First-principles data

rVV10 run on rhombohedral CS₁₄ (space group R3̄m, #166), at 2 GPa finished: volume = 22.9 A^3/atom; vs measured: CS14 (R-3m) at ambient pressure: volume 25.30 Å³/atom (diffraction)
DFT (PBEsol) run on orthorhombic intermetallic Sr₂MgBi₂ (space group Cmc2₁, #36) finished: volume = 34.7 A^3/atom